Q: What does PBEsol give for YSc2InN4 (I-4m2)?
A: The atomic volume is 12.4 Å³/atom.

Task: estimate the r2SCAN result for B2 VRu.
Answer: atomic volume 13.3 Å³/atom
Experimentally, VRu (Pm-3m) has a volume of 13.50 Å³/atom (diffraction).

Task: estimate the PBEsol result for CsGeI3 (P4/mbm).
Answer: atomic volume 40.2 Å³/atom
As measured, CsGeI3 (R3m) has a volume of 42.79 Å³/atom (293 K, diffraction).

Q: What does SevenNet-l3i5 (machine-learned potential) give for Cr2FeRuN (P4/mmm, no. 123)?
A: The atomic volume is 10.9 Å³/atom.

Task: estimate the PET-OMat-S (machine-learned potential) result for Ti2Fe4PbC (R-3m, no. 166).
Answer: atomic volume 13.0 Å³/atom

Task: estimate the PET-OMat-S (machine-learned potential) result for Mn5Ge3 (P63/mcm, no. 193).
Answer: atomic volume 13.7 Å³/atom

Q: What does PBE+D3(BJ) give for Si2Bi2O (I4/mmm, no. 139) (at 3 GPa)?
A: The atomic volume is 27.8 Å³/atom.

Task: estimate the rev-vdW-DF2 result for 1T-TaSe2 (P-3m1).
Answer: atomic volume 22.3 Å³/atom
When TaSe2 (P63/mmc) is measured, the volume is 21.75 Å³/atom (diffraction).

Q: What does WC give for Zr2NbN3 (P-3m1)?
A: The atomic volume is 11.5 Å³/atom.

Q: What does PBE+U give for In3V5O14 (P31m)?
A: The atomic volume is 16.4 Å³/atom.

Task: estimate the PBE result for La2MnZn4Pb (Cmcm).
Answer: atomic volume 22.5 Å³/atom

Q: What does MACE-MPA-0 (machine-learned potential) give for Mg4ReN4 (P-43m, no. 215) (-3% biaxial strain in the (001) plane)?
A: The atomic volume is 12.1 Å³/atom.

Q: What does r2SCAN+D3(BJ)-ATM give for alpha-GaPO4 (P3121, no. 152)?
A: The atomic volume is 12.6 Å³/atom.
When it is measured, the volume is 12.60 Å³/atom (173 K, diffraction).

Q: What does PET-OMat-S (machine-learned potential) give for ordered Al0.75In0.25N (Cm, no. 8) (+0.75% uniaxial strain along [010])?
A: The atomic volume is 11.9 Å³/atom.

Task: estimate the PBEsol result for ScTaO4 (P-4m2, no. 115) (at 3 GPa).
Answer: atomic volume 10.2 Å³/atom

Task: estimate the PET-OMAD-S+D3(BJ) (machine-learned potential) result for wurtzite BN.
Answer: atomic volume 5.8 Å³/atom
When BN (F-43m) is measured, the volume is 5.91 Å³/atom (diffraction).

Q: What does PBE+U give for EuPt5Sn (R-3, no. 148)?
A: The atomic volume is 19.1 Å³/atom.

Q: What does PBE give for HfZr2TiN4 (Imm2) (+0.75% biaxial strain in the (001) plane)?
A: The atomic volume is 11.6 Å³/atom.

Q: What does LDA give for rock-salt InSb (Fm-3m, no. 225)?
A: The atomic volume is 26.4 Å³/atom.
Measurements on InSb (F-43m) find a volume of 34.12 Å³/atom (diffraction).

Q: What does PBE give for ordered Cs0.5Rb0.5MgCl3 (P-6m2, no. 187)?
A: The atomic volume is 29.1 Å³/atom.

Task: estimate the rigid-ion Morse (force field) result for ordered Ge0.5Si0.5O2 (P321, no. 150) (-1% uniaxial strain along [0001]).
Answer: atomic volume 18.1 Å³/atom

Q: What does PBEsol give for Ga5AlN5P (Cm)?
A: The atomic volume is 12.7 Å³/atom.

Q: What does rev-vdW-DF2 give for GeSSe (P3m1, no. 156)?
A: The atomic volume is 21.7 Å³/atom.

Task: estimate the PBE+D3(BJ) result for MoSSe (Cm) (at 0.5 GPa).
Answer: atomic volume 18.3 Å³/atom

Task: estimate the PBEsol result for Fe2InO4 (R-3m, no. 166) (-3% biaxial strain in the (0001) plane).
Answer: atomic volume 11.5 Å³/atom

Task: estimate the PBEsol result for 10H-ZnS (P63mc) (+1.5% biaxial strain in the (0001) plane).
Answer: atomic volume 19.6 Å³/atom
In experiments on unstrained ZnS (10-layer polytype, P63mc), the volume is 19.76 Å³/atom (diffraction).

Q: What does PBEsol give for paraelectric hexagonal YGaO3?
A: The atomic volume is 12.4 Å³/atom.

Q: What does PBEsol give for ideal β-cristobalite SiO2 (+3.6% uniaxial strain along [001])?
A: The atomic volume is 17.2 Å³/atom.
In experiments on unstrained SiO2 (Fd-3m), the volume is 15.04 Å³/atom (diffraction).

Task: estimate the PBE+U result for BiCrMoO6 (P42nm, no. 102).
Answer: atomic volume 12.7 Å³/atom

Q: What does LDA give for ThPd2Ge2 (I4/mmm, no. 139)?
A: The atomic volume is 18.1 Å³/atom.

Task: estimate the LDA result for TiO2 (P42/nmc, no. 137).
Answer: atomic volume 9.4 Å³/atom
Experiment gives TiO2 (P42/mnm) a volume of 10.41 Å³/atom (diffraction).

Task: estimate the PBE result for PdNi (R-3m) (-1.5% biaxial strain in the (0001) plane).
Answer: atomic volume 13.1 Å³/atom